DFT results

Crystal; Symmetry; Case; Method; Result; experimental value
MgGa2SiN4; I-42m; -3% biaxial strain in the (001) plane; r2SCAN meta-GGA; "unit-cell parameter a 4.404 Å; c-axis length 8.821 Å; calculated density 4.811 g/cc; mean nearest-neighbour distance 1.829 Å; min. Si–1NN distance 1.746 Å; longest Si–neighbour distance in the first coordination sphere 1.746 Å"; -
tetragonal V₂YLaO₈; I4̄m2; under 9 GPa; r2SCAN meta-GGA; "unit-cell parameter a 7.126 Å; c-axis length 6.328 Å; calculated density 4.729 g/cc; mean nearest-neighbour distance 1.798 Å; min. La–1NN distance 2.340 Å; longest La–neighbour distance in the first coordination sphere 2.511 Å"; -
trigonal ZrCu₂P₂; P3̄m1; uniaxial [0001] strain of +1.5%; r2SCAN meta-GGA; "unit-cell parameter a 3.786 Å; c-axis length 6.251 Å; calculated density 5.997 g/cc; mean nearest-neighbour distance 2.375 Å; min. P–1NN distance 2.296 Å; longest P–neighbour distance in the first coordination sphere 2.693 Å"; -
MoSi2-type Al₂Fe; -; -; r2SCAN meta-GGA; "unit-cell parameter a 2.966 Å; calculated density 4.893 g/cc; mean nearest-neighbour distance 2.464 Å; average distance from Fe to its 14 nearest neighbors 2.676 Å"; a = 3.031, c = 8.496 Å (powder XRD)
monoclinic C₆Br₄O₆Ru₂; C2/m; under 1 GPa; r²SCAN+D3(BJ); "unit-cell parameter a 10.32 Å; cell parameter along the b axis 7.243 Å; c-axis length 9.099 Å; calculated density 3.525 g/cc; mean nearest-neighbour distance 1.537 Å; min. Ru–1NN distance 1.875 Å"; -
tetragonal AgLiSO₄; I4̄; -; r2SCAN meta-GGA; "unit-cell parameter a 5.098 Å; c-axis length 7.490 Å; calculated density 3.597 g/cc; mean nearest-neighbour distance 1.679 Å"; -
tetragonal HfSn₂O₄; P4₂/mbc; -; r2SCAN meta-GGA; "unit-cell parameter a 8.766 Å; c-axis length 6.273 Å; calculated density 6.613 g/cc; mean nearest-neighbour distance 2.103 Å"; -
Al2Se3; Cc; -; r2SCAN meta-GGA; "unit-cell parameter a 11.82 Å; cell parameter along the b axis 6.776 Å; c-axis length 7.392 Å; calculated density 3.811 g/cc; mean nearest-neighbour distance 2.360 Å; cell angle beta (conventional cell) 121.1 °"; density 3.91 g/cm³ (monoclinic)
alpha-molybdenum monoboride; -; -; r2SCAN meta-GGA; "unit-cell parameter a 3.115 Å; c-axis length 16.97 Å; calculated density 8.613 g/cc; mean nearest-neighbour distance 2.090 Å; min. Mo–1NN distance 2.312 Å; longest Mo–neighbour distance in the first coordination sphere 2.508 Å"; a = 3.1, c = 16.97 Å (tetragonal), density 8.65 g/cm³ (α)
Cu2InAlO4; C2/m; -; r2SCAN meta-GGA; "unit-cell parameter a 11.55 Å; cell parameter along the b axis 3.053 Å; c-axis length 5.419 Å; calculated density 5.845 g/cc; mean nearest-neighbour distance 1.893 Å; cell angle beta (conventional cell) 98.17 °"; -
Ca4AsS2Cl; I4/mmm; -; r2SCAN meta-GGA; "unit-cell parameter a 5.772 Å; c-axis length 11.70 Å; calculated density 2.853 g/cc; mean nearest-neighbour distance 2.859 Å; average distance from S to its 6 nearest neighbors 2.900 Å"; -
rhombohedral Ni₃Mn; R3̄m; -; r2SCAN meta-GGA; "unit-cell parameter a 5.015 Å; c-axis length 6.145 Å; calculated density 8.597 g/cc; mean nearest-neighbour distance 2.508 Å; average distance from Mn to its 12 nearest neighbors 2.508 Å"; -
orthorhombic CdRb₂FCl₃; Immm; -; r2SCAN meta-GGA; "unit-cell parameter a 4.448 Å; cell parameter along the b axis 5.212 Å; c-axis length 16.67 Å; calculated density 3.512 g/cc; mean nearest-neighbour distance 2.697 Å; average distance from Rb to its 9 nearest neighbors 3.406 Å"; -
tetragonal RuZr₄; I4/m; -; r2SCAN meta-GGA; "unit-cell parameter a 7.910 Å; c-axis length 3.312 Å; calculated density 7.469 g/cc; mean nearest-neighbour distance 2.823 Å"; -
trigonal TeAsBr; P3m1; -; r²SCAN+D3(BJ); "unit-cell parameter a 3.937 Å; c-axis length 6.404 Å; calculated density 5.456 g/cc; mean nearest-neighbour distance 2.809 Å"; -
cubic Cu₄AlTa; F4̄3m; -; r2SCAN meta-GGA; "unit-cell parameter a 6.795 Å; calculated density 9.785 g/cc; mean nearest-neighbour distance 2.538 Å"; -